PBEsol0 run on CdI2-type HfSe2, uniaxially strained by -1.5% along [11-20] finished: calculated smallest direct gap = 2.695 eV; vs experiment: unstrained HfSe2 (1T, P-3m1): smallest direct gap 2.02 eV (reflectivity)
PBE run on cubic Mn (Im-3m) (remark: not the ground state) finished: net magnetic moment = 0.79 μB/atom
r2SCAN run on B3P2As (I-4m2), -1% uniaxial strain along [100] (remark: doubtful) finished: mean electron effective mass = 0.32 m_e
SCAN run on HfZr2TiO8 (C222) finished: calculated smallest direct gap = 3.440 eV
PBE+D3(BJ) run on trigonal InGa2SbAs2 (P3m1) finished: volume = 26.8 Å³/atom
TPSS run on fcc Ni finished: net magnetic moment = 0.60 μB/atom; vs experiment: saturation moment per atom 0.6 μB (bulk value)
PBE run on monoclinic ordered Mg0.5Cd0.5Cu2O3 (Cm) finished: volume = 12.6 Å³/atom
WC run on CoNiO4, sheet, +2% uniaxial strain along a shortest lattice vector, other dimensions held finished: net magnetic moment = 0.16 μB/atom
PBEsol run on tetragonal TiNbN2 (P4/mmm) finished: formation energy = -1.59 eV/atom
PBE run on rhombohedral ordered Cd0.8Hg0.2S0.2Se0.8 (R3m), external pressure of 6 GPa finished: volume = 26.2 Å³/atom
PBEsol run on In2Sn (Fm-3m), on the lattice of Mg2Sn finished: mean distance to the nearest neighbour = 2.916 Å, mean distance from the In site to its 4 nearest neighbours = 2.916 Å
PBE run on MnNiCl4, sheet, on the lattice of CdNiCl4 finished: electron affinity = 5.52 eV
PBEsol run on Cs2Al2Br3Cl3 (Fmm2), on the lattice of Cs2Tl2Br3Cl3 finished: mean distance from the Al site to its 6 nearest neighbours = 2.837 Å
PBEsol run on AlW3 (Fm-3m) finished: volume = 15.4 Å³/atom
GLLB-SC run on rhombohedral LiNbS3 (R-3), uniaxially strained by +1.5% along [1-100] finished: calculated smallest direct gap = 1.938 eV
PBE run on orthorhombic ZnGeN2 finished: hole mass (harmonic mean over directions) = 0.455 m_e
PBEsol run on tetragonal Fe2Pt3Ni3 (P-4m2) finished: net magnetic moment = 1.16 μB/atom
revPBE+D3(BJ) run on triclinic Si2As3PO14 (P1) finished: calculated band gap = 2.62 eV
PBEsol run on monoclinic ordered Sn1.5Ge1.5N4 (Pm), ε_biax = -0.75% in the (001) plane finished: volume = 13.9 Å³/atom
r2SCAN+D3(BJ)-ATM run on trigonal Te, +2.4% equibiaxial strain in (0001), other strain components zero finished: energy relative to the unstrained cell = 3.878 meV/atom, mean in-plane stress, positive in tension = 0.681 GPa
MACE-MPA-0 (machine-learned potential) run on hexagonal La2O2S (P-3m1), ε_biax = +0.75% in the (0001) plane finished: energy relative to the unstrained cell = 1.105 meV/atom, mean in-plane stress, positive in tension = 1.155 GPa
PBE+D3(BJ) run on monoclinic BiSb3SeTe5 (Cm), ε_biax = +0.8% in the (010) plane finished: longest distance from Sb to its first shell of neighbours = 3.226 Å, strain normal to the (010) plane = -0.461 %
PBE+D3(BJ) run on trigonal MoTiS3Te (P3m1) finished: net magnetic moment = 0.05 μB/atom
PBEsol run on orthorhombic HfWO5 (Pmma) finished: volume = 12.5 Å³/atom